At the HSE06 hybrid DFT level, Br2Cl2Nb (Immm) shows a calculated least direct gap of 2.04 eV.
At the r2SCAN meta-GGA level, MnCo2PtN (P4/mmm) shows a net moment of 1.47 μB/atom.
At the r2SCAN+rVV10 level, Cs2CuO3 (Cmcm) shows a net moment of 0.00 μB/atom.
At the r2SCAN meta-GGA level, MgCd4TeSe4 (I-4) shows an energy of formation of -0.86 eV/atom.
At the r2SCAN meta-GGA level, As2CuMn2Rb (I4/mmm) shows a net moment of 0.00 μB/atom.
According to r2SCAN meta-GGA, BaCF2O3Zn (P6_3/m) has a volume of 12.5 Å³/atom. As measured, BaCF2O3Zn (P63/m) has a volume of 12.56 Å³/atom (diffraction).
According to DFT (PBE), copper monosulfide (CuS) (Fm-3m) has a net moment of 0.00 μB/atom.
According to r2SCAN+rVV10, Rb3BP2 (C2/c) has a density of 2.85 g/cm³, an energy above competing phases of 59 meV/atom and a cohesive energy of 3.13 eV/atom.
At the r2SCAN+rVV10 level, BeGeMn (P6_3/mmc) shows an energy of formation of -0.02 eV/atom.
At the r2SCAN+rVV10 level, RbAuZnSb2 (P42/mmc) shows an energy of formation of -0.25 eV/atom.
According to optB86b-vdW, tungsten(VI) oxide (WO3) (R3c) has an energy of formation of -2.27 eV/atom. Measurements on WO3 (P21/c) find a formation enthalpy of -201.45 kcal/mol (298 K, yellow form).
According to r2SCAN+rVV10, Ca3Na2Sb4 (P2_1) has an energy of formation of -0.90 eV/atom.
At the r2SCAN meta-GGA level, Ba2Ga5KSi (P-6m2) shows a volume of 28.2 Å³/atom.
At the r2SCAN meta-GGA level, Sr3Pt18Au4 (R-3m) shows an energy of formation of -0.40 eV/atom.
At the r2SCAN+rVV10 level, AgLuS2 (I4_1md) shows a net moment of 0.00 μB/atom.
At the r2SCAN meta-GGA level, BaCuLaSe3 (Cmcm) shows a density of 5.67 g/cm³, an energy above competing phases of -48 meV/atom and a cohesive energy of 4.78 eV/atom.
At the r2SCAN meta-GGA level, Bi2F8Sr (C2/m) shows a calculated band gap of 4.96 eV.
At the r2SCAN+U level, BiFe2KO5 (P4/mmm) shows a volume of 13.0 Å³/atom.
At the r2SCAN meta-GGA level, Ba2N2Zn (I4/mmm) shows a density of 5.43 g/cm³, an energy above competing phases of -68 meV/atom and a cohesive energy of 3.64 eV/atom.
At the r2SCAN+U level, MnO4Pd3 (Pm-3n) shows a largest atomic moment of 4.51 μB, a magnetisation of 0.00 T, a size of the spin polarisation at Fermi level of 0.0 % and a lead of parallel spins over the best other order of -15 meV per magnetic atom.
At the r2SCAN meta-GGA level, FePV (Pnma) (without spin polarization) shows a density of 6.81 g/cm³, a cohesive energy of 4.95 eV/atom and a states at Fermi level of 0.328 per eV per atom.
At the r2SCAN0 level, perovskite potassium magnesium trifluoride shows an energy of formation of -3.65 eV/atom.
According to G0W0 with the Bethe-Salpeter equation (from r2SCAN), Be2B2O5 (Cmc21) has an energy of the lowest direct exciton by G0W0 and the Bethe-Salpeter equation of 10.44 eV and a calculated binding energy of the exciton that the optical gap counts of 0.89 eV.
According to r2SCAN+U, cobalt metagermanate (CoGeO3) (P-31c) has a density of 5.96 g/cm³ and an energy above competing phases of 39 meV/atom.
At the HSE06 hybrid DFT level, Ca2MnO3 (Fddd) shows a calculated band gap of 4.33 eV.
According to r2SCAN+rVV10, Cl6HfSn (P312) has an energy of formation of -1.80 eV/atom.
According to r2SCAN meta-GGA, Cl2Hg3O2 (P2_1/c) has a net moment of 0.00 μB/atom.
According to r2SCAN meta-GGA, Cu3H2Mo2O10 (P-1) has an energy of formation of -1.44 eV/atom.
According to r2SCAN meta-GGA, Gd8O5N4H2 (R3m) has an energy of formation of -2.44 eV/atom.
According to r2SCAN meta-GGA, Li14MgO8 (F-43m) has a density of 2.09 g/cm³, an energy above competing phases of 54 meV/atom and a cohesive energy of 4.04 eV/atom.
According to r2SCAN+D4, Cl3GaS3Se3 (P-1) has a net moment of 0.00 μB/atom.
According to r2SCAN+U+rVV10, AuCl6FeRb2 (C2/m) has an energy of formation of -1.38 eV/atom.